Computed values

| compound | space group | case | theory | result | measured |
|---|---|---|---|---|---|
| CdHgS2 | P3m1 | - | DFT-PBEsol | lattice parameter a 4.150 Å; length of lattice vector c 6.750 Å; D$_{calc}$ 6.220 g/cm^3; ⟨d$_{NN}$⟩ 2.534 Å; minimum distance from S to its nearest neighbors 2.528 Å; longest S bond length in the first coordination shell 2.552 Å | - |
| trigonal Pt$_4$SSe$_4$Te$_3$ | P3m1 | - | PBE+D3(BJ) | lattice parameter a 3.860 Å; length of lattice vector c 19.43 Å; D$_{calc}$ 10.01 g/cm^3; ⟨d$_{NN}$⟩ 2.577 Å; minimum distance from Te to its nearest neighbors 2.635 Å; longest Te bond length in the first coordination shell 2.667 Å | - |
| rhombohedral CGe$_3$Si$_2$Sn$_2$ | R3m | -1% biaxial strain in the (0001) plane | DFT-PBEsol | lattice parameter a 3.871 Å; length of lattice vector c 39.07 Å; D$_{calc}$ 5.144 g/cm^3; ⟨d$_{NN}$⟩ 2.290 Å; minimum distance from Ge to its nearest neighbors 2.378 Å; longest Ge bond length in the first coordination shell 2.630 Å | - |
| WMo2ReS8 | Pmm2, #25 | - | r2SCAN+D3(BJ) | lattice parameter a 3.164 Å; unit cell dimension b 12.31 Å; length of lattice vector c 5.504 Å; D$_{calc}$ 6.339 g/cm^3; ⟨d$_{NN}$⟩ 2.391 Å | - |
| Mg2ScAsO2 | I4/mmm | at 4 GPa | DFT-PBEsol | lattice parameter a 3.858 Å; length of lattice vector c 10.77 Å; D$_{calc}$ 4.152 g/cm^3; ⟨d$_{NN}$⟩ 2.150 Å; ⟨d⟩ from the As site to its 4 NNs 2.728 Å | - |
| W3MoO12 | P4 | -1.5% biaxial strain in the (001) plane | DFT-PBEsol | lattice parameter a 5.161 Å; length of lattice vector c 7.923 Å; D$_{calc}$ 6.604 g/cm^3; ⟨d$_{NN}$⟩ 1.822 Å; minimum distance from W to its nearest neighbors 1.750 Å; longest W bond length in the first coordination shell 1.899 Å | - |
| orthorhombic HfN$_3$NbZr | Imm2 | +0.75% biaxial strain in the (100) plane | DFT-PBE | lattice parameter a 3.178 Å; unit cell dimension b 4.537 Å; length of lattice vector c 9.723 Å; D$_{calc}$ 9.585 g/cm^3; ⟨d$_{NN}$⟩ 2.243 Å; minimum distance from Zr to its nearest neighbors 2.269 Å | - |
| monoclinic CoPtSi$_2$ | Pm | at 3 GPa | DFT-PBEsol | lattice parameter a 5.228 Å; unit cell dimension b 3.378 Å; length of lattice vector c 11.70 Å; D$_{calc}$ 9.967 g/cm^3; ⟨d$_{NN}$⟩ 2.295 Å; minimum distance from Pt to its nearest neighbors 2.383 Å | - |
| tetragonal InLiSe$_2$ | I4/mcm | - | DFT (LDA) | lattice parameter a 7.296 Å; length of lattice vector c 6.589 Å; D$_{calc}$ 5.296 g/cm^3; ⟨d$_{NN}$⟩ 2.718 Å | InLiSe2 (orthorhombic, Pna21): density 4.47 g/cm³ |
| trigonal Ge$_2$PbSi | P3m1 | - | DFT-PBE | lattice parameter a 4.199 Å; length of lattice vector c 7.090 Å; D$_{calc}$ 5.838 g/cm^3; ⟨d$_{NN}$⟩ 2.517 Å; minimum distance from Pb to its nearest neighbors 2.687 Å; longest Pb bond length in the first coordination shell 2.785 Å | - |
| ScTaO4 | P-4m2 | at 6 GPa | DFT-PBEsol | lattice parameter a 3.457 Å; length of lattice vector c 5.063 Å; D$_{calc}$ 7.956 g/cm^3; ⟨d$_{NN}$⟩ 2.007 Å; minimum distance from O to its nearest neighbors 1.975 Å; longest O bond length in the first coordination shell 2.040 Å | - |
| orthorhombic Al$_3$N$_4$Y | Cmmm | -1.5% biaxial strain in the (001) plane | DFT-PBE | lattice parameter a 6.048 Å; unit cell dimension b 8.443 Å; length of lattice vector c 3.104 Å; D$_{calc}$ 4.732 g/cm^3; ⟨d$_{NN}$⟩ 2.067 Å; minimum distance from Al to its nearest neighbors 1.975 Å | - |
| Ca2SbVO6 | I4/m | - | DFT-PBE | lattice parameter a 5.510 Å; length of lattice vector c 7.957 Å; D$_{calc}$ 4.796 g/cm^3; ⟨d$_{NN}$⟩ 2.084 Å | - |
| trigonal Al$_2$BGaN$_4$ | P3m1 | - | rev-vdW-DF2 | lattice parameter a 3.037 Å; length of lattice vector c 14.09 Å; D$_{calc}$ 2.812 g/cm^3; ⟨d$_{NN}$⟩ 1.753 Å | - |
| PtHgO2 | P21/c | +1% uniaxial strain along [010] | DFT-PBEsol | lattice parameter a 4.974 Å; unit cell dimension b 4.508 Å; length of lattice vector c 5.404 Å; D$_{calc}$ 11.91 g/cm^3; ⟨d$_{NN}$⟩ 2.032 Å; minimum distance from O to its nearest neighbors 1.994 Å | - |
| O$_2$Ti-II | - | -0.8% uniaxial strain along [001] | DFT-PBEsol | lattice parameter a 4.557 Å; unit cell dimension b 5.509 Å; length of lattice vector c 4.847 Å; D$_{calc}$ 4.360 g/cm^3; ⟨d$_{NN}$⟩ 1.869 Å; minimum distance from O to its nearest neighbors 1.869 Å | O2Ti (Pbcn): a = 4.531, b = 5.501, c = 4.906 Å (powder, on the paper's own axes); unstrained O2Ti (srilankite, Pbcn): density 4.39 g/cm³ |